DFT results

SnC$_{7}$ in #215 by r2SCAN meta-GGA => lowest zone-center optical phonon frequency (negative if imaginary) 311.5 cm-1
CsRbSn$_{2}$Cl$_{6}$ in #123, pressurized to 1 GPa by DFT (PBEsol) => mean atomic volume 32.0 Å^3/atom
SnZnO$_{2}$ in #99 by PBE+D3(BJ) => cell parameter a 3.872 Å, c 4.452 Å, ρ 5.375 g/cm^3, mean nearest-neighbor separation 2.069 Å, shortest bond length from Sn to its first coordination sphere 2.227 Å, maximum distance from Sn to its first-shell neighbors 2.227 Å
beta-Pd3Mg in Pm-3m by DFT (PBE) => Poisson's ratio (Voigt–Reuss–Hill average) 0.362, aggregate compressional wave velocity V$_{P}$ 4.476 km s⁻¹, polycrystalline transverse sound velocity 2.079 km s⁻¹, elastic-constant Debye temperature T$_{D}$ 278.9 K
LaV$_{5}$P$_{3}$ in #63 by DFT (PBE) => cell parameter a 3.546 Å, unit-cell edge length b 12.86 Å, c 12.30 Å
In4AsSb3 in Cmmm by DFT (PBE) => ΔH$_{f}$ 0.10 eV atom⁻¹
dhcp aluminum, P63/mmc starting geometry by MACE-MPA-0 (machine-learned potential) => bulk modulus B 80 GPa [lab value: Al (fcc, Fm-3m): bulk modulus 76 GPa]
In$_{2}$SeS in #187 by PBE+D3(BJ) => mean atomic volume 27.7 Å^3/atom
BiNbSe$_{4}$ in #187, (0001) in-plane biaxial strain of -2.4% by DFT (PBE) => DOS within ~0.2 eV of E$_{F}$ 0.829 states/eV per atom
TiSiC$_{2}$ in #186 by SCAN (remark: doubtful) => hole conductivity effective mass (directional harmonic mean) 1.540 m0
CrI$_{2}$ (chromium(II) iodide) in #4 by PBE+D3(BJ) (remark: doubtful: the gap is so narrow that the bands may be inverted) => hole conductivity effective mass (directional harmonic mean) 1.924 m0
WMoO6 in Pm, -2.4% uniaxial strain along [010] by rVV10 => cell parameter a 3.902 Å, unit-cell edge length b 3.656 Å, c 7.417 Å, ρ 6.054 g/cm^3, mean nearest-neighbor separation 1.783 Å, shortest bond length from Mo to its first coordination sphere 1.686 Å
Ti$_{2}$GaAl in #65 by MACE-MPA-0 (machine-learned potential) => bulk modulus B 124 GPa
LiMgAuSn in #216 by revPBE => mean atomic volume 19.2 Å^3/atom [lab value: volume 16.89 Å³/atom (diffraction)]
Mn$_{6}$SiSnC$_{2}$ in #123, (001) in-plane biaxial strain of -1.2% by DFT (PBEsol) => DOS within ~0.2 eV of E$_{F}$ 0.659 states/eV per atom, spin polarization near the Fermi level -35.07 %, largest local spin magnetic moment μ$_{spin}$ 0.992 Bohr magnetons, mean in-plane stress σ$_{∥}$ (positive = tensile) -7.194 GPa
Ba2TiZrO6 in P4/mmm, +1% uniaxial strain along [100] by r2SCAN meta-GGA (remark: doubtful) => hole conductivity effective mass (directional harmonic mean) 1.354 m0
Ba$_{2}$CeZrO$_{6}$ in #123 by DFT (PBEsol) => cell parameter a 6.096 Å, c 4.297 Å, ρ 6.260 g/cm^3, mean nearest-neighbor separation 2.295 Å
TiNbB$_{2}$ in #123 by DFT-LDA => calculated E$_{gap}$ 0.00 eV
Fe$_{6}$GeSi in #123, (001) in-plane biaxial strain of -1% by PW91 => DOS within ~0.2 eV of E$_{F}$ 0.735 states/eV per atom, spin polarization near the Fermi level -63.10 %, largest local spin magnetic moment μ$_{spin}$ 2.180 Bohr magnetons
Ge$_{5}$C in #119 by DFT (PBE) (remark: doubtful) => DOS within ~0.2 eV of E$_{F}$ 0.121 states/eV per atom
Ba$_{2}$LaTaO$_{6}$ in #225 by HSE06@PBE => calculated E$_{gap}$ 5.19 eV
CuMnO$_{2}$ in #2, under uniaxial strain of +3% in the [001] direction by DFT (PBEsol) => net spin moment 0.00 μB/atom
Cd$_{2}$STe in #156 by PBE+D4 => mean atomic volume 29.7 Å^3/atom
TaNbS5 in Pmn21 by DFT (PBE) => hole conductivity effective mass (directional harmonic mean) 0.967 m0
tetragonal BaO2 in I4/mmm by LDA (VWN) => hole conductivity effective mass (directional harmonic mean) 2.632 m0
Hg$_{2}$ZnSTe$_{2}$ in #156, at the lattice parameters of Cd$_{2}$ZnSTe$_{2}$ by MACE-MPA-0+D3(BJ) (machine-learned potential) => C$_{44}$ 7.22 GPa, Poisson's ratio (Voigt–Reuss–Hill average) 0.412, aggregate compressional wave velocity V$_{P}$ 2.746 km s⁻¹, polycrystalline transverse sound velocity 1.063 km s⁻¹, elastic-constant Debye temperature T$_{D}$ 115.8 K
In$_{2}$GaAlO$_{6}$ in #146 by DFT (PBEsol) (remark: doubtful: it includes the strain energy of another functional's geometry) => ΔH$_{f}$ -2.07 eV atom⁻¹
GaCu$_{2}$InO$_{4}$ in #164 by GW (G0W0@PBE) => calculated minimum direct energy gap 2.027 eV
CdZn3S4 in P3m1, +0.75% biaxial strain in the (10-10) plane by DFT (PBE) => c 13.06 Å, ρ 4.170 g/cm^3, mean nearest-neighbor separation 2.387 Å, shortest bond length from Zn to its first coordination sphere 2.360 Å, maximum distance from Zn to its first-shell neighbors 2.397 Å, lattice strain perpendicular to the (10$\bar{1}$0) planes -0.637 %
Ni in Fm-3m by revTPSS => net spin moment 0.66 μB/atom [lab value: saturation moment per atom 0.606 μB (extrapolated to 0 K)]
cubic europium titanate, (001) in-plane biaxial strain of +1% by DFT (PBEsol) => mean atomic volume 11.8 Å^3/atom [lab value: unstrained EuTiO3 (Pm-3m): volume 11.91 Å³/atom (diffraction)]
2H-SiGe, (0001) in-plane biaxial strain of +3% by GFN1-xTB (tight binding) => lowest zone-center optical phonon frequency (negative if imaginary) 64.15 cm-1